Computed values

| Compound | Space group | Case | experiment | Functional | Remark | Result |
|---|---|---|---|---|---|---|
| Ti4ON3 | Pm-3m | - | - | DFT-r2SCAN | - | D_calc 5.44 g cm⁻³; energy relative to competing phases 59 meV/atom; cohesive energy 6.59 eV atom⁻¹; Fermi-level density of states 0.47 per eV per atom |
| Ta6Mo5Fe | Immm | - | - | DFT-r2SCAN | - | ΔHf -0.2 eV atom⁻¹ |
| NaBiSe2 | R-3m | (10-11)-oriented surface | - | r²SCAN+rVV10 | - | surface energy 0.5 J m⁻² |
| Ca4ZrN4 | P-1 | - | - | r²SCAN+rVV10 | - | calculated bandgap energy 1.6 eV |
| Mo3Co3C | Fd-3m | - | - | DFT-r2SCAN | - | D_calc 9.38 g cm⁻³; energy relative to competing phases 60 meV/atom; cohesive energy 5.52 eV atom⁻¹; Fermi-level density of states 0.91 per eV per atom |
| Pt3In4 | R-3m | - | - | DFT-r2SCAN | - | G 21 GPa; modulus of elasticity in tension 59 GPa |
| pyrochlore Y2Pt2O7 | - | - | - | DFT-r2SCAN | - | ΔHf -2.2 eV atom⁻¹ |
| MgNi2O3 | Immm | - | - | DFT-r2SCAN | - | maximum local magnetic moment 1.59 μB; magnetization 0.00 T; min(E_non-FM) − EFM -121 meV per magnetic atom |
| La3Co2Ga3 | Cmcm | double counting: fixed, bands: r2scan, kelvin: 600 | - | r²SCAN+DMFT at 600 K with a fixed double counting, paramagnetic | - | band gap of the paramagnetic state from DMFT 0.0 eV; mass enhancement m*/m from DFT+DMFT 1.50; γ per formula unit (DMFT) 28.3 mJ/(mol K²); maximum persistent local moment μ_loc (one Cartesian component, paramagnetic DMFT) 0.48 μB; largest equal-time local moment ⟨m_z²⟩^(1/2) from dynamical mean-field theory (DMFT) 1.51 μB |
| LaMnRhSi2 | I-4m2 | - | - | DFT-r2SCAN | - | net spin moment 0.0 μB per atom |
| ZrSbSe | Immm | - | - | r²SCAN+rVV10 | - | net spin moment 0.0 μB per atom |
| A15 Mo3Ge | - | - | - | DFT-r2SCAN | - | energy released in the reaction with solid sulfur 1.38 eV per S atom; first-step mass gain due to S uptake 44.5 % |
| sodium orthogermanate | P-1 | - | - | DFT-r2SCAN | - | V/N 13 Å^3/atom |
| KSr4(BO3)3 | Ama2 | - | density 4.143 g/cm³ (powder, X-ray density, X-ray diffraction) | DFT-r2SCAN | - | D_calc 4.13 g cm⁻³; energy relative to competing phases -31 meV/atom; cohesive energy 6.06 eV atom⁻¹ |
| Li2CN2 | I4/mmm | - | - | DFT-HSE06 | - | calculated bandgap energy 4.9 eV |
| HfWO4 | Cmmm | - | - | DFT-HSE06 | - | calculated smallest valence-to-conduction band separation at the same k-point 1.22 eV |
| CdVO3 | Pnma | - | net moment 0.2 μB/atom (roughly, at 2 K, by SQUID magnetometry, on a polycrystal) | DFT-r2SCAN | the magnetic order is undecided | maximum local magnetic moment 0.71 μB; magnetization 0.17 T; min(E_non-FM) − EFM 1 meV per magnetic atom |
| rock-salt lead monotelluride | Fm-3m | - | band gap 0.29 eV (NaCl type, at L) | G0W0 with spin-orbit coupling | - | calculated bandgap energy 0.3 eV |
| FeAsO3 | Pnma | (001)-oriented surface | - | r²SCAN+U | - | ionisation energy 6.0 eV |
| rhombohedral GST427 | - | - | - | G₀W₀@HSE06 with spin-orbit coupling | - | signed inversion gap at the G0W0 level (negative when bands are inverted) 0.33 eV; energy margin of the class assignment at the G0W0 level 0.33 eV |
| MgPd2Sn2 | P-3m1 | - | - | DFT-r2SCAN | - | D_calc 8.00 g cm⁻³; energy relative to competing phases 10 meV/atom; cohesive energy 3.81 eV atom⁻¹; Fermi-level density of states 0.18 per eV per atom |
| beta-VTeO4 | P2_1/c | - | - | r²SCAN+DMFT on the frontier bands at 600 K | - | instantaneous on-site magnetic moment along a single axis from dynamical mean-field theory applied to the frontier bands 1 μB |
| Y3CdN | Pm-3m | - | - | DFT-r2SCAN | - | D_calc 5.82 g cm⁻³; cohesive energy 4.64 eV atom⁻¹; Fermi-level density of states 0.354 per eV per atom |
| FeGaGe | Fddd | - | - | DFT-r2SCAN | - | net spin moment 0.6 μB per atom |
| Ba8Sb4H2O | I4/mmm | - | - | DFT-r2SCAN | - | D_calc 5.16 g cm⁻³; energy relative to competing phases 6 meV/atom; cohesive energy 3.68 eV atom⁻¹ |
| Sr3Ta4O12 | Im-3 | - | - | DFT-r2SCAN | - | D_calc 7.68 g cm⁻³; energy relative to competing phases 25 meV/atom; cohesive energy 6.95 eV atom⁻¹; Fermi-level density of states 0.18 per eV per atom |
| BaHgO2 | R-3m | - | - | G0W0 with spin-orbit coupling | - | calculated bandgap energy 4.6 eV |
| MgRuO4 | Cmcm | - | - | DFT-r2SCAN | - | ΔHf -1.5 eV atom⁻¹ |
| MgBeS2 | I-42d | - | - | the RPA on formation and cohesion (on r²SCAN's orbitals) | - | RPA atomization energy per atom 3.98 eV atom⁻¹; formation energy in the random phase approximation -1.473 eV atom⁻¹ |
| Ag2MgSnS4 | P-42m | - | - | DFT-r2SCAN | - | G 15 GPa; modulus of elasticity in tension 42 GPa |
| Na2La2PtO6 | C2 | - | - | DFT-r2SCAN | - | net spin moment 0.0 μB per atom |
| iron monosilicide | P6/mmm | - | FeSi (P213): formation enthalpy -19 kcal/mol (298 K) | DFT-r2SCAN | - | ΔHf -0.1 eV atom⁻¹ |